Computed values

SnGeC$_{14}$ (space group P$\bar{4}$m2), external pressure of 16 GPa | PBE0@PBE | computed energy band gap: 3.41 eV
GaAl$_3$O$_6$ (space group R3), (0001) biaxial strain, ε = -1.2% | HSE06@PBE | computed energy band gap: 6.54 eV [expt.: GaAl3O6 (alloy, R-3c): band gap 7.88 eV (film, XPS energy-loss onset)]